Q: What does r2SCAN+U give for CaLaCrMoO6 (space group Pc)?
A: The gap slope with pressure is -2.5 meV/GPa, the computed gap slope with log volume is 0.47 eV, the computed least direct gap slope with log volume is 0.61 eV, the log moment slope with log volume is 0.33 and the hydrostatic bulk modulus is 186 GPa.

Q: What does r2SCAN+rVV10 give for α-technetium trichloride?
A: The gap slope with pressure is -67.2 meV/GPa, the computed gap slope with log volume is 0.78 eV, the computed least direct gap slope with log volume is 1.01 eV, the log moment slope with log volume is -0.34 and the hydrostatic bulk modulus is 11.6 GPa.

Task: estimate the r2SCAN meta-GGA result for laurionite-type strontium hydroxide iodide.
Answer: gap slope with pressure 189 meV/GPa, computed gap slope with log volume -4.83 eV, computed least direct gap slope with log volume -4.83 eV and hydrostatic bulk modulus 25.5 GPa

Q: What does r2SCAN+rVV10 give for Ba6ZrS8 (space group Fm-3m)?
A: The gap slope with pressure is -20.6 meV/GPa, the computed gap slope with log volume is 0.93 eV, the computed least direct gap slope with log volume is 0.93 eV and the hydrostatic bulk modulus is 45.1 GPa.

Task: estimate the r2SCAN meta-GGA result for Ti2Ni2GaSb (space group I-42d).
Answer: gap slope with pressure 5.3 meV/GPa, computed gap slope with log volume -0.76 eV, computed least direct gap slope with log volume -0.76 eV and hydrostatic bulk modulus 143 GPa

Task: estimate the r2SCAN meta-GGA result for YAlGeO5 (space group C2/c).
Answer: gap slope with pressure 54.6 meV/GPa, computed gap slope with log volume -7.61 eV, computed least direct gap slope with log volume -7.47 eV and hydrostatic bulk modulus 140 GPa

Measurements on CrP4 (C2/c) find a bulk modulus of 132.3 GPa (powder, X-ray diffraction in a diamond anvil cell).
Q: What does r2SCAN meta-GGA give for CrP4 (chromium tetraphosphide) (space group C2/c)?
A: The gap slope with pressure is -25.9 meV/GPa, the computed gap slope with log volume is 2.28 eV, the computed least direct gap slope with log volume is 1.43 eV, the log moment slope with log volume is 2.72 and the hydrostatic bulk modulus is 88.1 GPa.

Task: estimate the r2SCAN+rVV10 result for Mg5TeSe4 (space group I-4m2).
Answer: gap slope with pressure 66.7 meV/GPa, computed gap slope with log volume -3.20 eV, computed least direct gap slope with log volume -3.49 eV and hydrostatic bulk modulus 48.0 GPa